DFT results

Crystal	Space group	Case	lab value	Functional	Remark	Result
NiBiTe	Pmn21	(110) surface, 12.7 Å film	-	HSEsol	doubtful: it includes the strain energy of another functional's geometry	surface energy σ 0.5 J m-2
intermetallic MgZrNi2	-	thin film exposing the (010) face, ~10 Å thick, indexed on the ordered crystal's axes, outermost Mg replaced by In	-	BEEF-vdW	-	work function Φ 4.2 eV
palladium tin germanide (Pd7SnGe2)	I4/mmm	(100) surface, film 8.0 angstroms in thickness	-	HSE06	-	work function Φ 4.5 eV
intermetallic MgZr3Rh4 (11-20)	R-3m	film 11.4 angstroms in thickness	-	r2SCAN+D3(BJ)-ATM	-	work function Φ 4.1 eV
Pt2Ni8Ga	C2/m	(100) surface, 12.3 Å film	-	r2SCAN	-	⟨d_NN⟩ 2.460 angstrom; film thickness t from the outermost nuclear positions 11.65 angstrom; min. internuclear distance 2.399 angstrom
Ca2In2Bi3	C2/m	(001) surface, 10.5 Å film	-	r2SCAN+D3(BJ)+SOC	doubtful: it includes the strain energy of another functional's geometry	surface energy σ 0.5 J m-2
intermetallic Zr2Co2Au (100)	P4/mbm	film 10.3 angstroms in thickness	-	r2SCAN	-	N(E) within ~0.2 eV of E_F 1.051 states/eV per atom
ordered In0.25Ga0.75Sb	R3m	neutral missing Ga atom (site 6 of 6), 48-atom supercell, referenced to the pure elements	-	PBEsol	-	defect formation enthalpy ΔH_f 1.6 eV
barium sulfide (BaS)	P63/mmc	-	BaS (Fm-3m): volume 32.58 Å³/atom (diffraction)	PBEsol	-	average volume per atom 31 Å³/atom
calcium nickel germanide (Ca3Ni7Ge2)	R-3m	-	-	HSEsol	-	N(E) within ~0.4 eV of E_F 0.354 states/eV per atom
potassium lead zirconium selenide (K2PbZrSe4)	P2/m	substitutional Rb impurity at the K site (site 1 of 2), 1 of 8 replaced	-	PET-MAD-S 1.6+D3(BJ) (machine-learned potential)	-	ΔE_sub 0.0 eV
silver indium aluminum telluride (Ag2InAlTe4)	I-4	substitutional Pb impurity at the In site, 1 of 5 replaced	-	r2SCAN	-	total magnetic moment per cell 1 μ_B; maximum spin magnetic moment on a single atom 0.110 μ_B